First-principles data

PET-OMat-S (machine-learned potential) predicts that RuPtS4 (Cmmm) (at 6 GPa) has an atomic volume of 17 Å^3/atom. DFT (PBE) gives CaCu5-type SrCu5 (+4.5% biaxial strain in the (0001) plane, other dimensions held) a density of states N(E) averaged over approximately EF ± 0.2 eV of 0.426 states/eV per atom, a strain-induced change in total energy of 30.15 meV per atom and a mean biaxial stress (tension positive) of 6.027 GPa. PET-OMat-S (machine-learned potential) gives TaNbTe8 (P422) a B0 of 27 GPa. DFT (PBE) predicts that ordered Sc0.5In0.5N (P-3m1, No. 164) (-2.4% uniaxial strain along [0001]) (remark: without LO-TO splitting) has a maximum zone-center phonon frequency (no LO-TO splitting) of 613 cm^-1. PET-OMat-S (machine-learned potential) gives Ga2NP (P-3m1) an atomic volume of 14 Å^3/atom. MACE-MPA-0 (machine-learned potential) gives W3Hf4MoSi8 (Pm, No. 6) (remark: doubtful: it relaxed to a cell whose proportions differ from the given one's by over 8%) a polycrystalline shear modulus in the Voigt-Reuss-Hill approximation of 68.79 GPa, a polycrystalline Young's modulus (Hill) of 183.7 GPa, a ν (Hill average) of 0.336, a polycrystalline P-wave velocity of 5.137 km s⁻¹, a transverse acoustic velocity vT in polycrystalline form of 2.556 km s⁻¹ and a θD from elastic constants of 341.5 K. MACE-MPA-0 (machine-learned potential) gives InGa2AlP4 (Pm, No. 6) (+1% uniaxial strain along [001]) an atomic volume of 22 Å^3/atom. DFT (PBEsol) gives an isolated sheet of ordered Ga0.5Al0.5Te (-1.6% biaxial strain in its plane) (remark: doubtful) an ionization potential (IP) of 5.3 eV. DFT (PBEsol) predicts that an isolated sheet of SnZrF6 (-1% biaxial strain in its plane) has an electron affinity of 2.0 eV. HSE06@PBE gives MgZnTe2 (R3m) a calculated minimum direct band gap of 2.173 eV. revPBE gives CaMnTe2 (C2/m) (-1.5% uniaxial strain along [010]) a maximum spin magnetic moment on a single atom of 4.538 Bohr magnetons. PBEsol+D3(BJ)-ATM gives zincblende indium arsenide (F-43m, No. 216) (+2.25% biaxial strain in the (110) plane) a lowest Γ-point phonon frequency excluding acoustic modes (imaginary reported as negative) of 205.8 cm^-1. PBE+D3(BJ) gives HfSnO4 (P-3m1, No. 164) (+2% biaxial strain in the (0001) plane) an atomic volume of 14 Å^3/atom. PBE+U predicts that GdAl3B3 (P63/mmc) has a cell length a of 3.721 Å and a c-axis lattice parameter of 17.50 Å. PBE0@PBE predicts that GaAl5P6 (Cm) has a calculated minimum direct band gap of 3.340 eV. r2SCAN meta-GGA predicts that Ti3Si5C8 (P-4, No. 81) has a ρ of 3.468 g/cm³, an average nearest-neighbor distance of 1.919 Å, a cell length a of 4.512 Å, a c-axis lattice parameter of 8.938 Å and an average distance from the Ti site to its 4 nearest neighbors of 2.031 Å. BLYP predicts that CoNi7Al8 (Pmmm, No. 47) has a calculated energy gap of 0.0 eV. RPBE gives BaPbHf2O6 (Pmm2) (remark: doubtful: it includes the strain energy of another functional's geometry) a formation energy from the elements of -2.9 eV per atom. DFT (PBEsol) predicts that ordered Sn0.5Ge2.5N4 (R-3m, No. 166) (-2.4% biaxial strain in the (11-20) plane) (remark: doubtful) has a directional harmonic mean hole mass ⟨1/mh*⟩⁻¹ of 1.068 m₀. PET-OMat-S+D3(BJ) (machine-learned potential) predicts that ScInGa2O6 (R3, No. 146) (R3 order with 75% unlike pairs) has a total energy minus that of the R3 configuration in which 25% of pairs are unlike of 15.40 meV per atom. DFT (PBE) gives zinc silicon nitride (R3m, No. 160) a B0 of 168 GPa. HSE06 hybrid DFT predicts that TlNaI2 (P4/mmm, No. 123) (on the lattice of TlInI2) has a calculated minimum direct band gap of 3.281 eV. Experiment gives unstrained ZrOs2 (P63/mmc) a volume of 16.57 Å³/atom (diffraction). PET-MAD-S 1.6 (machine-learned potential) gives C14 ZrOs2 (-1.2% biaxial strain in the (0001) plane) an atomic volume of 17 Å^3/atom. PET-MAD-S 1.6+D3(BJ) (machine-learned potential) gives In5Ga3Se6S2 (P3m1, No. 156) (+1.6% uniaxial strain along [0001]) a strain-induced change in total energy of 0.785 meV per atom and a uniaxial stress (tension positive) of 0.566 GPa.